| formula | space group | system | theory | remark | net magnetic moment μ [μB per atom] | experiment |
|---|---|---|---|---|---|---|
| IrCo3 | Cmmm, #65 | - | DFT-LDA | - | 1.04 | - |
| Sr3ZrRuO7 | I4mm, #107 | - | DFT (PBEsol) | - | 0.16 | - |
| ThCr2Si2-type Co2TlS2 | - | - | vdW-DF-cx | - | 0.33 | net moment 0.328 μB/atom (from the saturation magnetisation) |
| BaMoP2O8 | P-3m1, #164 | - | DFT (r2SCAN) | - | 0.17 | - |
| Ti7Cu3Al4 | P4mm, #99 | - | DFT (PBE) | - | 0.02 | - |
| CaMnSO2 | P4/mmm, #123 | pressurized to 4 GPa | DFT-LDA | - | 0.00 | - |
| TiReS4 | P-6m2 | - | DFT (r2SCAN) | - | 0.12 | - |
| B2 NiGa | Pm-3m | on the lattice of NiAl | DFT (r2SCAN) | - | 0.00 | - |
| SrRuO3 | I4/mcm | at 5 GPa | r2SCAN+rVV10 | - | 0.40 | SrRuO3 (orthorhombic) at ambient pressure: saturation moment per atom 0.28 μB (low temperature) |
| iron(II) chromite (FeCr2O4) | Fd-3m, #227 | - | DFT (PBE) | - | 0.29 | saturation moment per atom 0.12 μB (spinel) |
| terbium monoarsenide (TbAs) | Fm-3m, #225 | - | DFT (PBEsol) | - | 2.99 | - |
| CrGeO3 | R-3 | - | DFT (PBEsol) | doubtful: it relaxed to a cell whose proportions differ from the given one's by over 8% | 0.00 | - |
| Fe3Ni | Fm-3m, #225 | pressurized to 6 GPa | DFT (PBEsol) | - | 2.08 | - |
| pyrochlore In2Mn2O7 | - | - | PBE+U | - | 0.55 | - |
| LaTiO3 | P-3m1 | at 10 GPa | PBEsol+U | - | 0.20 | LaTiO3 (phase not stated) at ambient pressure: saturation moment per atom 0.0014 μB (polycrystal, 4.2 K, weak ferromagnet, approximate value) |
| RuMnCl6 | - | freestanding sheet | RPBE | doubtful | 0.38 | - |
| FePtNi6 | P4/mmm, #123 | [110], [001] shear strain component = +2.4% | DFT (PBEsol) | - | 0.86 | - |
| Mn3NiV8O16 | Cm, #8 | - | DFT (r2SCAN) | - | 0.11 | - |
| Co2NiCu2Al5 | P4mm | +0.75% biaxial strain in the (001) plane | DFT (PBEsol) | - | 0.07 | - |
| cobalt ferrite (CoFe2O4) | Fd-3m, #227 | - | DFT (r2SCAN) | - | 1.86 | saturation moment per atom 0.529 μB (inverse spinel, extrapolated to 0 K) |
| Mn2BiCl | P3m1, #156 | pressurized to 1.5 GPa | DFT (r2SCAN) | - | 0.00 | - |
| Sr4La2Mn6O13 | Fmmm, #69 | - | DFT (r2SCAN) | - | 0.40 | - |
| CaNi2O3 | Immm, #71 | - | DFT (r2SCAN) | - | 0.00 | - |
| MnCuSSe | - | freestanding sheet | WC | not the ground state | 1.00 | - |